Simulation summary

crystal, symmetry, system, observed, functional, remark, result
ScNiZn₄, P-6m2, -, -, DFT-PBEsol, -, lowest ω_opt(Γ) (< 0 if imaginary) 25.98 cm^-1; phonon-limited basal-plane resistivity at 300 K 46.43 uOhm cm; ρ_ph(300 K) along c 24.48 uOhm cm; EPC constant λ 0.626; electron mean free path at 300 K 4.576 nm
LaOsH6, R-3m, -, -, HISS, doubtful: the result may have an error that comes from the set-up or the analysis, maximum local spin moment 0.461 Bohr magnetons
CsNa₂SbS₄, I-42m, -, -, r²SCAN+SOC, -, harmonic mean of the directional hole effective masses 2.354 mₑ
Ti₂RuZn, P4/mmm, -, -, DFT (r2SCAN), -, density of states within about 0.4 eV of the Fermi energy 0.496 states/eV per atom
lithium zinc phosphide, P6₃mc, -, LiZnP (F-43m): volume = 16.08 Å³/atom (diffraction), DFT (r2SCAN), -, average volume per atom 15 Å3/atom
rock-salt MgSe, Fm-3m, at 6 GPa, "MgSe (rock salt, Fm-3m) at ambient pressure: a = 5.46 Å (300 K, X-ray diffraction), density = 4.2 g/cm³", DFT (r2SCAN), -, cell length a 5.326 Å; calculated density 4.540 g/cm^3; average distance from each atom to its closest neighbor 2.663 Å; shortest Se nearest-neighbour distance 2.663 Å; distance from Se to its farthest first-shell neighbor 2.663 Å; ΔV/V -7.363 %
MgV₂O₅, Cmcm, -, -, PBEsol+DMFT, -, largest lasting magnetic moment of any d shell in the paramagnetic regime 1.016 Bohr magnetons; maximum short-time (τ = 0) d-shell moment 1.593 Bohr magnetons
PdAu₄Sn, C2/m, -, -, DFT (r2SCAN), -, shortest Pd nearest-neighbour distance 2.831 Å; distance from Pd to its farthest first-shell neighbor 3.022 Å
ordered Ba₀.₅Sr₀.₅Zn, P4/mmm, -, -, DFT-PBEsol, -, C13 16.23 GPa; C33 46.80 GPa; C44 21.12 GPa; intraband plasma frequency ω_p (isotropic average) 4.349 eV; ab-plane unscreened plasma frequency 4.644 eV; ω_p ∥ c 3.687 eV
YMgLaAg, F-43m, -, -, N12-SX, -, calculated band-gap energy 0.0 eV
RbLaIn₂Cl₆, R3, -, -, SevenNet-l3i5 (machine-learned potential), -, C11 7.79 GPa; C12 8.31 GPa; C13 1.69 GPa; C33 4.11 GPa; C44 3.23 GPa
In₂Te, C2/m, -, -, DFT-PBEsol, -, density of states within about 0.2 eV of the Fermi energy 0.241 states/eV per atom
Al3As2Sb, Imm2, -, -, DFT (r2SCAN), -, cell length a 4.133 Å; cell parameter along the b axis 12.40 Å; c 5.839 Å; calculated density 3.913 g/cm^3; average distance from each atom to its closest neighbor 2.492 Å; shortest Sb nearest-neighbour distance 2.628 Å
ScHAt₂, P6₃/mmc, -, -, HSE06+D3, -, calculated band-gap energy 2.6 eV
Pt₅S₃Se₅Te₂, P3m1, -, -, r²SCAN+rVV10, -, density of states within about 0.4 eV of the Fermi energy 0.236 states/eV per atom
MgCd₂Zn₂S₅, Imm2, -, -, PET-OMat-S (machine-learned potential), -, G_VRH 22.72 GPa; E_VRH 60.41 GPa; Poisson's ratio from the Hill-averaged bulk and shear moduli 0.329; isotropic aggregate V_P 4.790 km s⁻¹; polycrystalline transverse sound velocity 2.416 km s⁻¹; Debye temperature derived from elastic moduli 283.4 K
TaN, P63/mmc, -, -, DFT (r2SCAN), -, density of states within about 0.4 eV of the Fermi energy 0.163 states/eV per atom; maximum zone-centre phonon frequency ω_max of the modelled cell 682.9 cm^-1
TaNb₃AsBi₃, Pmm2, -, -, optPBE-vdW, -, average volume per atom 22 Å3/atom
NbRu₂Al, Fm-3m, +1.6% strain applied along the [001] axis, unstrained NbRu2Al (Fm-3m): volume = 14.43 Å³/atom (diffraction), r²SCAN+SOC, -, average volume per atom 15 Å3/atom
PbCd₃Se₂S₂, C2, +4.5% shear deformation between [001] and [010], -, DFT-PBEsol, -, calculated minimum vertical band gap 1.857 eV
ZrSiC2, Cm, -, -, DFT-PBEsol, without LO-TO splitting, highest-frequency Γ mode without LO–TO splitting 854 cm^-1
InB₄N₅, I-4m2, -, -, hybrid DFT (HSE06), without LO-TO splitting, highest-frequency Γ mode without LO–TO splitting 1184 cm^-1
CdTlGaSe₂Te₂, C2, keeping the CdInGaSe₂Te₂ lattice, -, r²SCAN50+SOC, -, calculated band-gap energy 3.0 eV
BaTlO₆I, P312, -, -, SevenNet-0 (machine-learned potential), -, C44 28.69 GPa; Poisson's ratio from the Hill-averaged bulk and shear moduli 0.330; isotropic aggregate V_P 4.234 km s⁻¹; polycrystalline transverse sound velocity 2.133 km s⁻¹; Debye temperature derived from elastic moduli 275.7 K
ordered In₀.₅Al₀.₅Sb, R3m, +0.8% strain applied along the [11-20] axis, -, DFT (r2SCAN), -, total energy per atom referenced to zero strain 0.456 meV per atom; uniaxial normal stress (compression negative) 0.563 GPa
tetragonal barium metaplumbate, -, -, -, DFT-PBEsol, -, maximum zone-centre phonon frequency ω_max of the modelled cell 597.6 cm^-1
InAl₂NP₂, I-4m2, -, -, DFT-PBEsol, -, harmonic mean of the directional hole effective masses 0.185 mₑ; G_VRH 44.00 GPa; E_VRH 114.8 GPa; C11 177.1 GPa; C12 68.96 GPa
AlSi, P2₁/m, -, -, DFT-PBEsol, -, average volume per atom 16 Å3/atom
La₂GeMoO₈, I-4, +0.8% (001) biaxial strain, -, DFT-PBEsol, -, average volume per atom 13 Å3/atom
CaSn₂, P-3m1, "+4.5% strain along the [11-20] axis, no transverse cell relaxation", -, hybrid DFT (HSE06), -, calculated band-gap energy 0.0 eV
KNaCu₂TeSe, C2/m, -, -, hybrid DFT (HSE06), -, mean interatomic distance between tellurium and its 3 nearest neighbouring atoms 2.567 Å; mean interatomic distance between selenium and its 3 nearest neighbouring atoms 2.419 Å
AgCuZn2, I4/mmm, -, -, DFT-PBEsol, -, C13 120.0 GPa; C33 134.4 GPa; C44 64.48 GPa; intraband plasma frequency ω_p (isotropic average) 9.524 eV; ab-plane unscreened plasma frequency 9.392 eV; ω_p ∥ c 9.782 eV